Calculated properties

4H-Ge (+2.4% biaxial strain in the (0001) plane) was studied in GGA-PBE, where its (0001) out-of-plane strain equals -0.865 %. Within GFN1-xTB (tight binding), Ga$_6$P$_5$As [Cm] is found to have a cell volume per atom of 23 Å^3/atom. Within MACE-MPA-0+D3(BJ) (machine-learned potential), LuIn$_2$GaO$_6$ [R3] is found to have an E$_{form}$ of -2.4 eV/atom. Cu2AuAl [Fm-3m] (at 5 GPa) was studied in GGA-PBE, where its density of states within about 0.2 eV of the Fermi energy equals 0.261 states/eV per atom and its Fermi-surface average of v$_F$ equals 12.41 10⁵ m/s. GaInAsBi [R3m] was studied in GGA-PBE, where its minimum optical phonon frequency ω$_{min}$ at the Γ point (imaginary modes negative) equals 35.07 1/cm. Within rVV10, ordered GeS$_{0.5}$Se$_{0.5}$ [Pmn2$_1$] (at 3 GPa) (remark: without LO-TO splitting) is found to have a top zone-centre optical mode of 283 1/cm. ordered Ba$_{0.5}$Sr$_{0.5}$Zr$_{0.5}$Hf$_{0.5}$O$_3$ [Pmmm] was studied in HSE03, where its theoretical VBM–CBM gap equals 4.7 eV. Hf3Nb3CN5 [P2/m] was studied in PET-MAD-S 1.6 (machine-learned potential), where its minimum optical phonon frequency ω$_{min}$ at the Γ point (imaginary modes negative) equals -91.48 1/cm. ordered Hf$_{0.4}$Zr$_{0.4}$Ti$_{0.2}$N [I4mm] was studied in PET-OMAD-S (machine-learned potential) (remark: without LO-TO splitting), where its top zone-centre optical mode equals 636 1/cm. Within rev-vdW-DF2, Si$_6$O [P$\bar{3}$1m] is found to have a density of states within about 0.2 eV of the Fermi energy of 0.351 states/eV per atom. bcc Au was studied in GGA-PBEsol, where its Fermi-surface average of v$_F$ equals 14.01 10⁵ m/s, its C$_{11}$ equals 164.9 GPa, its C$_{12}$ equals 174.8 GPa and its C$_{44}$ equals 71.17 GPa. Cu$_6$InBi [Pmm2] (+3% biaxial strain in the (001) plane, other dimensions held) was studied in DFT-LDA, where its theoretical VBM–CBM gap equals 0.0 eV. BaGeCO [P3m1] was studied in PW91, where its cell volume per atom equals 18 Å^3/atom. Within DFT-LDA, Ta3NbS7Se [P3m1] (+3% biaxial strain in the (0001) plane) is found to have a theoretical VBM–CBM gap of 0.0 eV. Within GGA-PBEsol, InGaAlAs$_3$ [P3m1] is found to have a Θ$_D$ (elastic) of 304.2 K. Within GGA-PBEsol, Pb$_2$BiTaO$_6$ [Amm2] (-0.75% biaxial strain in the (001) plane) is found to have an elastic strain energy of 0.777 meV per atom and a mean in-plane stress σ$_∥$ (positive = tensile) of -0.968 GPa. Within PBE+U, SrScFeO$_4$ [P2$_1$2$_1$2$_1$] is found to have a largest on-site spin moment of 4.180 μ_B. Within MACE-MPA-0 (machine-learned potential), NbSn$_3$S$_8$ [R$\bar{3}$m] is found to have a G$_{VRH}$ of 21.93 GPa, a VRH Young's modulus of 55.68 GPa, a C$_{11}$ of 75.48 GPa, a C$_{12}$ of 25.42 GPa, a C$_{13}$ of 19.76 GPa and a C$_{33}$ of 81.17 GPa. TiInN$_2$ [P4/mmm] (on the lattice of HfTiN2) was studied in r²SCAN, where its C$_{13}$ equals 197.4 GPa, its C$_{33}$ equals 481.8 GPa, its C$_{44}$ equals 124.4 GPa, its Poisson's ratio (Voigt–Reuss–Hill average) equals 0.289, its speed of sound (longitudinal, polycrystalline) equals 7.904 km s⁻¹ and its polycrystalline transverse sound velocity equals 4.304 km s⁻¹. A sheet of GaSbSe3 was studied in GGA-PBE, where its effective mass of electrons equals 0.33 m_0. A sheet of Fe2AsI (+1% uniaxial strain in its plane, at right angles to a shortest lattice vector, other dimensions held) was studied in PET-OMat-S (machine-learned potential), where its elastic strain energy equals 0.436 meV per atom and its σ$_{2D}$ (uniaxial, tensile positive) equals 0.425 N/m. Within GGA-PBE, CuGaS$_2$ [P3m1] (+1% biaxial strain in the (0001) plane) is found to have a density of states within about 0.2 eV of the Fermi energy of 0.125 states/eV per atom. Within GLLB-SC, LiBiTi2O6 [R3] is found to have a directionally averaged hole effective mass (harmonic mean) of 2.171 m_0. Within PBE+D3(BJ), VSe$_2$ [R$\bar{3}$m] is found to have a calculated density of 6.018 g/cc, a mean nearest-neighbour (NN) spacing of 2.470 Å, an a-axis length of 3.281 Å, a c-axis lattice parameter of 18.55 Å and an average V-site bond length (6 nearest neighbors) of 2.470 Å. Within GFN1-xTB (tight binding), ordered AlP$_{0.5}$As$_{0.5}$ [R$\bar{3}$m] (remark: without LO-TO splitting) is found to have a top zone-centre optical mode of 273 1/cm. fluorite ZrO$_2$ was studied in PET-OMAD-S (machine-learned potential), where its cell volume per atom equals 11 Å^3/atom. In the lab, it shows a volume of 11.34 Å³/atom (diffraction). Within DFT-LDA, TlSbO$_3$ [R$\bar{3}$] (remark: doubtful: it relaxed to a cell whose proportions differ from the given one's by over 8%) is found to have a directionally averaged hole effective mass (harmonic mean) of 2.316 m_0. Within MACE-MPA-0 (machine-learned potential), AlTaO4 [Cmc21] (+2.25% biaxial strain in the (001) plane, other dimensions held) is found to have an elastic strain energy of 13.66 meV per atom and a mean in-plane stress σ$_∥$ (positive = tensile) of 7.567 GPa. SnGeCS [R3m] was studied in GGA-PBEsol, where its cell volume per atom equals 19 Å^3/atom. Within GGA-PBE, VTaO$_4$ [Cmmm] is found to have an a-axis length of 6.617 Å, a b-axis lattice constant of 6.742 Å, a c-axis lattice parameter of 3.036 Å, a calculated density of 7.255 g/cc and a mean nearest-neighbour (NN) spacing of 2.003 Å. ordered Cd$_{0.5}$Zn$_{0.5}$MnTe$_2$ [Pm] was studied in MACE-MPA-0 (machine-learned potential), where its minimum optical phonon frequency ω$_{min}$ at the Γ point (imaginary modes negative) equals 28.60 1/cm. SnSi9 [I-4] was studied in revPBE (remark: doubtful), where its effective mass of electrons equals 0.27 m_0.